First-principles data

We ran PET-OMat-S (machine-learned potential) on orthorhombic RuCoPtNi (Pmm2, #25) and found that its lowest optical phonon at the zone centre (negative if imaginary) is 93.52 cm⁻¹. We ran PBEsol+D3(BJ)-ATM on trigonal In3P2As (P3m1, #156) and found that its lowest optical phonon at the zone centre (negative if imaginary) is 40.03 cm⁻¹. We ran GGA-PBEsol on tetragonal TiO2 (P42/nmc, #137) (in the unit cell of ZrO2) and found that its lowest optical phonon at the zone centre (negative if imaginary) is -142.3 cm⁻¹, its mean electronic relative permittivity is 8.855, its long-wavelength refractive index (mean over directions) is 2.976 and its birefringence (extraordinary less ordinary index) is -0.604. In the lab, unstrained TiO2 (P42/mnm) shows an electronic permittivity of 6.34 (average over crystal directions). In the lab, unstrained TiO2 (phase not stated) shows a refractive index of 2.6 (at 1060 nm, 298 K). In the lab, unstrained TiO2 (rutile, P42/mnm) shows a size of the birefringence of 0.275 (at 589 nm). When orthorhombic Ir4Ni2Ge3 (Amm2, #38) is calculated with PET-OMat-S (machine-learned potential), the lowest optical phonon at the zone centre (negative if imaginary) is 45.05 cm⁻¹. We ran MACE-MPA-0 (machine-learned potential) on HfZr3W2N6 (P-3m1) and found that its lowest optical phonon at the zone centre (negative if imaginary) is 47.78 cm⁻¹. We ran SevenNet-l3i5 (machine-learned potential) on hexagonal MoAg (P-6m2, #187) and found that its lowest optical phonon at the zone centre (negative if imaginary) is 75.74 cm⁻¹. When orthorhombic CsKCa2As2 (Pmmm, #47) is calculated with PET-MAD-S 1.6 (machine-learned potential), the lowest optical phonon at the zone centre (negative if imaginary) is 26.40 cm⁻¹. When cubic SrF2 (Fm-3m) (-2% biaxial strain in the (110) plane) is calculated with PBE+D3(BJ)+SOC, the lowest optical phonon at the zone centre (negative if imaginary) is 234.1 cm⁻¹. When rhombohedral HfCo3 (R-3m, #166) is calculated with PET-OMat-S (machine-learned potential), the lowest optical phonon at the zone centre (negative if imaginary) is 70.21 cm⁻¹. We ran PET-OMat-S (machine-learned potential) on tetragonal Fe2Co3Ni3 (P-4m2, #115) and found that its lowest optical phonon at the zone centre (negative if imaginary) is 156.9 cm⁻¹. When trigonal CdZnO2 (P3m1, #156) ((0001)-plane biaxial strain: +2.25%) is calculated with LDA, the lowest optical phonon at the zone centre (negative if imaginary) is 55.41 cm⁻¹. We ran PET-OMat-S (machine-learned potential) on tetragonal Cs2LiSbCl6 (P4/mmm, #123) and found that its lowest optical phonon at the zone centre (negative if imaginary) is -117.6 cm⁻¹. We ran MACE-MPA-0 (machine-learned potential) on cubic MnAuSb (F-43m, #216) (in the unit cell of MnPtSb) and found that its lowest optical phonon at the zone centre (negative if imaginary) is 137.2 cm⁻¹. We ran r²SCAN on rhombohedral LiCa3MgB3N6 (R-3m, #166) ((0001)-plane biaxial strain: +2.4%) and found that its lowest optical phonon at the zone centre (negative if imaginary) is 105.8 cm⁻¹, its mean electronic relative permittivity is 4.118, its long-wavelength refractive index (mean over directions) is 2.029 and its birefringence (extraordinary less ordinary index) is -0.033. When monoclinic Sn4S7Se (Pm, #6) is calculated with SevenNet-l3i5+D3(BJ) (machine-learned potential), the lowest optical phonon at the zone centre (negative if imaginary) is 23.23 cm⁻¹. When tetragonal LiCaSb (P4/nmm, #129) is calculated with GGA-PBEsol, the lowest optical phonon at the zone centre (negative if imaginary) is 78.26 cm⁻¹.